First-principles data

crystal	space group	system	functional	volume per atom [Å³ per atom]	measured
SnSiO4	P222_1	-	rigid-ion Morse (force field)	22.1	-
Co8Sn	I4/mmm	-	PBEsol	11.3	-
cubic GaSb	-	biaxially strained by +0.8% in the (111) plane	r2SCAN	29.2	-
LuCd	R-3m	-	PET-OMat-S (machine-learned potential)	24.8	-
Cu2TlAlS4	I-42m	-	OFR2	20.0	-
TaRuN	P4/nmm	-	r2SCAN	11.9	-
BaSrMgWO6	F-43m	at 2.5 GPa	r2SCAN	12.7	-
TiW2NbC2	Pm	-	HISS	12.6	-
LaPtPb3	I4mm	-	AM05	27.9	-
ZrPtGa2	Cmcm	-	MACE-MPA-0 (machine-learned potential)	17.1	-
YNi2Ga4	I4/mmm	-	SevenNet-l3i5 (machine-learned potential)	15.5	-
Sn3Si2Ge4C3	Cm	-	SG4	18.5	-
PtAg3	P4/mmm	-	SCAN+rVV10	16.2	-
Al6AsP2Sb3	C2/m	-	r2SCAN	20.0	-
Heusler TiCo2Ga	-	-	r2SCAN-L	12.2	volume 12.47 Å³/atom (diffraction)
SrSc2TiO6	P-3m1	-	r2SCAN	13.1	-
Ta2AgCu5	P4/mmm	-	SevenNet-0 (machine-learned potential)	13.9	-
GaAlNAs	R3m	-	PET-OMAD-S (machine-learned potential)	16.3	-
SrIn4	I4/mmm	-	BEEF-vdW	31.6	-
Hf4CO3	P4/mmm	-	PBEsol	11.7	-
GaAl3P2Bi2	R3m	biaxially strained by +0.75% in the (0001) plane	r2SCAN+SOC	26.2	-
LaHfN2	R-3m	-	PET-OMAD-S (machine-learned potential)	14.1	-
NaCeOsH6	F-43m	at 8 GPa	PET-OMat-S (machine-learned potential)	9.6	-
Al2B3N5	I-4m2	at 4 GPa	r2SCAN+D4	7.4	-